r2SCAN meta-GGA gives Na6(PO4)2·H2O (space group C2/c) a V/N of 11.1 Å³/atom. Measurements on it find a volume of 11.35 Å³/atom (diffraction).
r2SCAN+rVV10 gives NaCu2AuCl8 (space group P2/m) a V/N of 23.3 Å³/atom.
r2SCAN meta-GGA predicts that Na5Mg2Tl4 (space group P2/m) has a V/N of 27.7 Å³/atom.
r2SCAN meta-GGA gives La(OH)2F (space group P2_1/m) a V/N of 11.5 Å³/atom.